First-principles data

compound; symmetry; case; functional; remark; calculated bandgap [eV]; experiment
trigonal Cl₆Mo; P3̄1m, No. 162; pressure: 2 GPa; evGW0@r2SCAN; -; 2.38; -
Ga2GeO5; Pnnm; -; HSE06; -; 4.41; -
HfNbZn6; P4/mmm; -; LDA; -; 0.00; -
trigonal InS₃Si; P3̄1m, No. 162; -; HSE06+D3; -; 2.33; -
trigonal As₂PbSi; P3m1, No. 156; -; LDA; -; 0.00; -
monoclinic GeO₂Sr₂Te₂; C2/m, No. 12; -; r2SCAN+D3(BJ); -; 0.95; -
tetragonal GeS₄Sb₂; I4̄m2, No. 119; -; HSE06; -; 0.00; -
trigonal CuNi₂Sc₃; P3̄m1, No. 164; -2.4% biaxial strain in (0001), no Poisson relaxation; HSE06; -; 0.00; -
tetragonal CoInRhTi; I4̄m2, No. 119; -; HSE06; -; 0.00; -
rhombohedral BaIrMgSr; R3m, No. 160; ε_biax = -2.4% in the (0001) plane; r²SCAN; -; 0.00; -
monoclinic K₃SiTe₃; C2/m, No. 12; -; HSE06; -; 2.64; -
tetragonal strontium plumbate; I4/mcm, No. 140; -; r2SCAN-L; -; 0.34; SrPbO3 (Pnma): band gap 1.76 eV (optical)
tetragonal AsIn₄PSb₂; P4̄m2, No. 115; -; revPBE0; -; 0.79; -
Sc4SiGe3; P-1; P-1 order with 50% unlike pairs; TM; -; 0.00; -
monoclinic tetrafluorobenzene; P2₁/c, No. 14; -; HSE06+D3(BJ); -; 4.93; -
trigonal S₅Te₃V₂W₂; P3m1, No. 156; -; HSE06+D3(BJ); -; 0.00; -
triclinic B₂GaInP₄; P1, No. 1; -; PBE0; -; 1.70; -
monoclinic Pb₇Se₆Te; C2/m, No. 12; -; HSE06; -; 0.85; -
orthorhombic CuKS₃U; Cmcm, No. 63; -; BEEF-vdW; -; 0.00; -
orthorhombic Al₂Rh₃Ru₃; Pmmm, No. 47; -; optB88-vdW; -; 0.00; -
hexagonal Bi₂CoHf₃Zr₃; P6̄2m, No. 189; ε_biax = -0.5% in the (0001) plane; PBEsol+DMFT; -; 0.00; -
orthorhombic InLuSr₂Te₄; Cmmm, No. 65; ordered P2/m structure with 62% unlike-atom pairs; HSE06; -; 1.59; -
orthorhombic Na₃O₄Re; Imm2, No. 44; -; HSE06; -; 3.21; -
MgErCu2; Fm-3m; -; HISS; not the ground state; 0.00; -